DFT results

Crystal	Space group	Case	Method	Remark	Result	expt.
Fe8Co7Ni	I4/mmm	-	DFT (PBEsol)	-	DOS near E_F (about ±0.4 eV) 0.931 states/eV per atom; DOS spin polarization near E_F -65.93 %; maximum spin magnetic moment on a single atom 2.734 Bohr magnetons	-
CuGd2RbS4	#63	-	DFT (PBEsol)	-	length of lattice vector a 3.954 Å; lattice parameter b 13.69 Å; c-axis length 13.61 Å	a = 4.003, b = 13.71, c = 13.815 Å (153 K, diffraction, on the paper's own axes)
CaBa3 (11-20) surface	#187	t_film = 6.3 Å	vdW-DF3-opt2	doubtful: it includes the strain energy of another functional's geometry	surface energy per unit area 0.43 J/m²	-
Zn2MoTa2	#127	-	AM05	-	DOS near E_F (about ±0.4 eV) 0.647 states/eV per atom	-
Ru7Ta6 (10-11) surface	#166	t_film = 13.1 Å	HISS	-	WF 4.14 eV	-
Co9WTa2	#164	-	EAM (force field)	-	single-crystal elastic constant C44 53.44 GPa; ν (Hill average) 0.370; v_L (polycrystal) 4.956 km s⁻¹; transverse acoustic velocity v_T in polycrystalline form 2.254 km s⁻¹; elastic-constant Debye temperature T_D 327.7 K	-
Ga8PAs7	R3	Si substituting for Ga (site 2 of 4), 1 in 16	r2SCAN meta-GGA	-	energy of substitution 1.27 eV	-
Ni3Pt2Co (010) surface	#8	t_film = 3.9 Å	r2SCAN meta-GGA	-	mean NN distance 2.432 Å; separation of the film's two opposite outermost atomic planes 2.733 Å; minimum distance between any two atoms 2.314 Å	-
Rh3Ti (10-10) surface	#194	t_film = 9.4 Å	r2SCAN meta-GGA	-	mean NN distance 2.621 Å; separation of the film's two opposite outermost atomic planes 7.704 Å; minimum distance between any two atoms 2.574 Å	-
Pt3Cu2Al3	P4mm	Co substituting for Cu (next to 8 Al and 4 Pt), 1 in 8	DFT (PBEsol)	doubtful	energy of substitution -0.54 eV	-
FeAlGe	P4/nmm	-	r2SCAN+rVV10	-	mean atomic volume 14.0 Å³ per atom	-
InBa3Se4Br	#69	point defect Cl_Br, sublattice concentration 1/4	optB88-vdW	-	computed largest energy gap near the Fermi level 2.248 eV; computed energy gap between occupied and unoccupied states 2.248 eV	-
Ga4InIrY	#123	point defect In_Ga (q = 0), 28-atom cell, chemical potentials of the pure elements	DFT (PBEsol)	-	formation energy 0.48 eV	-
Pb2AlTi5	#140	-	DFT (PBEsol)	-	min. optical phonon freq. at Γ (imag. as negative) 63.89 cm^-1	-
AlGa4InP6	#5	point defect Sn_In, sublattice concentration 1/4	HSE06 hybrid DFT	doubtful	energy of substitution 1.80 eV	-
Mo3W4Ta4	#12	-	r2SCAN+rVV10	-	heat of formation -0.09 eV per atom	-